We ran DFT-PBEsol on YIn4P5 (space group I-4m2, No. 119) (remark: without LO-TO splitting) and found that its maximum zone-center phonon frequency (no LO-TO splitting) is 339 cm-1.

We ran SevenNet-l3i5 (machine-learned potential) on PbCl2 (space group P2_1/m, No. 11) (+1.5% biaxial strain in the (100) plane, other dimensions held) (remark: without LO-TO splitting) and found that its maximum zone-center phonon frequency (no LO-TO splitting) is 176 cm-1.

When B8 BaO (-1% biaxial strain in the (11-20) plane) is calculated with DFT-r2SCAN (remark: without LO-TO splitting), the maximum zone-center phonon frequency (no LO-TO splitting) is 438 cm-1. When unstrained BaO (Fm-3m) is measured, the highest zone-centre phonon is 146 cm⁻¹ (infrared TO mode).

When Lu5InWO12 (space group P1, No. 1) is calculated with DFT-r2SCAN (remark: without LO-TO splitting), the maximum zone-center phonon frequency (no LO-TO splitting) is 818 cm-1.

We ran PET-OMAD-S (machine-learned potential) on MgSnPSb (space group I2_12_12_1, No. 24) (remark: without LO-TO splitting) and found that its maximum zone-center phonon frequency (no LO-TO splitting) is 328 cm-1.

When SeO2 (space group P4_2/mbc, No. 135) (-3% biaxial strain in the (001) plane) is calculated with DFT (LDA) (remark: without LO-TO splitting), the maximum zone-center phonon frequency (no LO-TO splitting) is 876 cm-1.

We ran SevenNet-0 (machine-learned potential) on W3Hg (space group Pm-3n, No. 223) (on the lattice of Ta3Hg) (remark: without LO-TO splitting) and found that its maximum zone-center phonon frequency (no LO-TO splitting) is 171 cm-1.

When ordered Rb0.5Na0.5CdP (space group P4mm, No. 99) (on the lattice of RbNaMg2P2) is calculated with r2SCAN+D4 (remark: without LO-TO splitting), the maximum zone-center phonon frequency (no LO-TO splitting) is 267 cm-1.